Calculated properties

Crystal  Space group  System  Theory  Calculated E_gap [eV]  experiment
HfCo6Ge3Si3  P-6m2, #187  -  RPBE  0.0  -
sphalerite-type CdTe  -  -  HSE06@PBE  1.4  band gap = 1.56 eV (bulk)
Ga4PAs3  P3m1  at 3 GPa  GW (G0W0 from PBE)  1.3  Ga4PAs3 (alloy, F-43m): band gap = 1.72 eV (film, photoluminescence)
CrTaS2Se2  P3m1, #156  under biaxial strain of +1.5% in the (0001) plane  LDA  0.0  -
NbMo2TaS8  P-6m2, #187  at 2 GPa  LDA  0.0  -
MgCdSn2O6  R3, #146  -  GW (G0W0 from PBE)  2.9  -
Ge3Si  P-6m2, #187  uniaxial [0001] strain of +2%, laterally clamped  PBE  0.0  -
cubic perovskite LaAlO3  -  -3% uniaxial deformation along [110]  PBE+D3  3.2  unstrained LaAlO3 (R-3c): band gap = 5.6 eV (single crystal, optical measurement)
monoclinic InGaO3  C2/m  -1% uniaxial strain along [010]  HSE06@PBE  3.4  unstrained InGaO3 (β-Ga2O3 type, C2/m): band gap = 3.3 eV (approximate)
La2Ag4SnGa  R-3m, #166  -  PW91  0.0  -
Ga4AsN3  P-43m  -  vdW-DF-cx  0.0  -
Ga6P5As  Pmm2  +1.6% biaxial strain in the (100) plane  GLLB-SC  1.7  -
SrTiO3  Amm2, #38  -  GW (G0W0 from PBE)  3.4  SrTiO3 (cubic perovskite, Pm-3m): band gap = 3.2 eV
MoReS2Te2  -  two-dimensional (2D) nanosheet, -1.2% uniaxial strain along the shortest lattice vector  PBEsol  0.0  -
Cd5Zn3S4Se4  Cm  -  HSE06+D3(BJ)  1.8  -
Ge2InSbTe5  Cm, #8  under biaxial strain of +1.5% in the (100) plane  HSE06@PBE  0.6  -
Si3Ge2Sn  P3m1  +0.5% biaxial strain in the (0001) plane  GLLB-SC  0.5  -
GaAlB2N4  P-6m2  at 1 GPa  PBE0@PBE  4.4  -
Ca3GeSe4  Pmmm, #47  -  HSE06@PBE  1.9  -
L12 Ni3Ge  Pm-3m, #221  -  BLYP  0.0  -
K5CuSe3  P-62m, #189  under biaxial strain of +1.5% in the (0001) plane  HSE06  1.6  -
Al2NP  R3m, #160  -3% uniaxial deformation along [1-100]  TPSS  0.0  -
Hf3SnS8  P-3m1, #164  -  LDA  0.7  -
YNbO4  Cmmm  -  HSE06@PBE  4.3  YNbO4 (C2/c): optical gap = 4.3 eV (luminescence excitation spectrum)